First-principles data

compound, space group, system, theory, remark, result, lab value
cubic PbTiO3, Pm-3m, -, LDA (VWN), doubtful, mean electron mass 0.65 electron masses, -
InGa5N6, R3, -0.8% biaxial strain parallel to (11-20), PBE, -, calculated band gap 1.2 eV, -
beta-erbium disilicate, -, -, CHGNet 0.3.0 (machine-learned potential), -, shear modulus (Hill average) 52.48 GPa; Young's modulus (Hill average) 139.5 GPa; Poisson's ratio (Hill average) 0.329; longitudinal speed of sound in a polycrystal 5.959 km/s; transverse speed of sound in a polycrystal 3.008 km/s; elastic Debye temperature 426.1 K, "Young's modulus = 182 GPa (beta (type C), ceramic, 300 K, nanoindentation)"
KCO2, C2/m, -, r2SCAN, doubtful, hole mass (harmonic mean over directions) 4.288 m_e, -
cesium lithium chromate, F-43m, -3% biaxial strain parallel to (111), PBE, doubtful, hole mass (harmonic mean over directions) 2.576 m_e, -
W3MoS2Te6, Pm, -3.6% uniaxial strain along [100], rev-vdW-DF2, -, "density of states within about 0.4 eV of the Fermi level 0.264 states/eV per atom; energy relative to the unstrained cell 13.83 meV/atom; uniaxial stress, positive in tension -5.177 GPa", -
Zn4V2O9, P-3c1, -, PBE+U, -, volume 11 Å³ per atom, Zn4V2O9 (P21): volume = 12.17 Å³/atom (diffraction)
L10 NiFe, -, -, SevenNet-0 (machine-learned potential), -, volume 11 Å³ per atom, volume = 11.49 Å³/atom (diffraction)